Ge<sub>2</sub>TeS<sub>6</sub> [C2] by r²SCAN+rVV10 -> volume 26.8 Å³ per atom
ZnGa<sub>2</sub>SiS<sub>6</sub> [Pna2<sub>1</sub>] by r²SCAN+rVV10 -> volume 21.0 Å³ per atom
BaCo<sub>2</sub>SnN<sub>2</sub> [Pmmn] by r²SCAN -> volume 19.4 Å³ per atom
CeTiGe<sub>2</sub> [P2<sub>1</sub>/c] by r²SCAN -> volume 20.5 Å³ per atom
Mg<sub>2</sub>ZnO<sub>3</sub> [Immm] by r²SCAN -> volume 9.4 Å³ per atom
AuAlTeO6 [C2/m], no spin by r²SCAN -> volume 12.5 Å³ per atom
Ti<sub>2</sub>W<sub>8</sub>Fe<sub>5</sub> [P4<sub>2</sub>/mnm] by r²SCAN -> volume 14.5 Å³ per atom
CrTcOF5 [Pc] by r²SCAN+U -> volume 12.3 Å³ per atom
Zr<sub>3</sub>MoN<sub>5</sub> [P2/m] by r²SCAN -> volume 11.7 Å³ per atom
vaterite LuBO3 [C2/c] by r²SCAN -> volume 10.5 Å³ per atom; vs expt.: LuBO3 (R-3c): volume = 11.31 Å³/atom (diffraction)
TaAu<sub>3</sub> [Pm-3m] by r²SCAN+rVV10 -> volume 17.6 Å³ per atom
Ge<sub>2</sub>Si<sub>2</sub>Te<sub>3</sub> [R-3m] by optB86b-vdW -> volume 26.8 Å³ per atom
LiV<sub>4</sub>O<sub>6</sub> [Ia-3] by r²SCAN -> volume 9.9 Å³ per atom
Zn<sub>11</sub>Cr<sub>4</sub>TiN<sub>16</sub> [P-4] by GGA-PBEsol -> volume 11.2 Å³ per atom
SnGeC [P-3] by r²SCAN -> volume 22.3 Å³ per atom
Sc<sub>4</sub>ZrN<sub>2</sub> [Imm2] by r²SCAN -> volume 17.1 Å³ per atom
NbCrMnGaC2 [P-6m2] by GGA-PBEsol -> volume 11.1 Å³ per atom
InGaSe<sub>2</sub> [R3m] by r²SCAN+rVV10 -> volume 26.8 Å³ per atom
CsPaSe<sub>3</sub> [P6<sub>3</sub>/mmc] by HSEsol -> volume 35.0 Å³ per atom
YFe [Cmcm] by r²SCAN -> volume 22.1 Å³ per atom
ZnSn<sub>2</sub>VO<sub>6</sub> [R3] by r²SCAN+U -> volume 11.6 Å³ per atom
RaRhCuH6 [P63/m] by r²SCAN -> volume 11.5 Å³ per atom
Sc<sub>3</sub>WO<sub>6</sub> [Ibca] by r²SCAN+U -> volume 12.1 Å³ per atom
Fe<sub>6</sub>IrPd<sub>4</sub>Pt [P4/mmm] by r²SCAN -> volume 13.8 Å³ per atom
TiWO<sub>5</sub> [P2<sub>1</sub>/c] by r²SCAN -> volume 11.2 Å³ per atom
ZrV<sub>2</sub>O<sub>4</sub> [Fd-3m] by r²SCAN+U -> volume 12.1 Å³ per atom
AlTiNS2 [Cm] by r²SCAN+rVV10 -> volume 15.6 Å³ per atom
PdScTe<sub>2</sub>Br [C2/m], spin-unpolarized by r²SCAN+rVV10 -> volume 27.5 Å³ per atom
Fe<sub>2</sub>Nb<sub>4</sub>O<sub>13</sub> [C2/m] by HSE -> volume 13.2 Å³ per atom
YAu3S3 [R-3] by r²SCAN+rVV10 -> volume 23.8 Å³ per atom
ZrNSe [P2<sub>1</sub>/m] by r²SCAN+rVV10 -> volume 20.2 Å³ per atom
C3HBN [P-3m1] by r²SCAN+rVV10 -> volume 7.4 Å³ per atom